Calculated properties

trigonal Mn2CaP2 in P-3m1, trigonal, -0.75% uniaxial strain along [0001] | DFT (PBEsol) (remark: without LO-TO splitting) | top optical phonon 406 cm⁻¹
Cd3HgS2Se2 in R3m | r2SCAN meta-GGA (remark: without LO-TO splitting) | top optical phonon 280 cm⁻¹
orthorhombic Al4NP3 in Amm2, orthorhombic | DFT (PBEsol) (remark: without LO-TO splitting) | top optical phonon 554 cm⁻¹
rhombohedral PbSnTl2Br6 in R3, rhombohedral | DFT (PBEsol) (remark: without LO-TO splitting) | top optical phonon 147 cm⁻¹
orthorhombic MgHgSe2 in Pmc21, orthorhombic, +3.6% biaxial strain in the (001) plane, other dimensions held | HSE06 hybrid DFT (remark: without LO-TO splitting) | top optical phonon 251 cm⁻¹
hexagonal Ti4C2SnP in P-6m2, hexagonal | PET-OMAD-S (machine-learned potential) (remark: without LO-TO splitting) | top optical phonon 610 cm⁻¹
hexagonal AuLaAs in P63/mmc, hexagonal | PET-MAD-S 1.6 (machine-learned potential) (remark: without LO-TO splitting) | top optical phonon 154 cm⁻¹
monoclinic NiMnCo4Fe6 in C2/m, monoclinic | r2SCAN meta-GGA (remark: without LO-TO splitting) | top optical phonon 331 cm⁻¹
AlSb in F-43m | PET-MAD-S 1.6 (machine-learned potential) (remark: without LO-TO splitting) | top optical phonon 306 cm⁻¹ [measured: highest zone-centre phonon 319 cm⁻¹ (infrared reststrahlen reflectivity)]
tetragonal ZnCd2STe2 in I-4m2, tetragonal | r2SCAN meta-GGA (remark: without LO-TO splitting) | top optical phonon 244 cm⁻¹
orthorhombic AlZnCuTi in Pmmm, orthorhombic | PET-OMAD-S (machine-learned potential) (remark: without LO-TO splitting) | top optical phonon 341 cm⁻¹
rhombohedral Ni3RuLu2 in R-3m, rhombohedral | DFT (PBEsol) (remark: without LO-TO splitting) | top optical phonon 296 cm⁻¹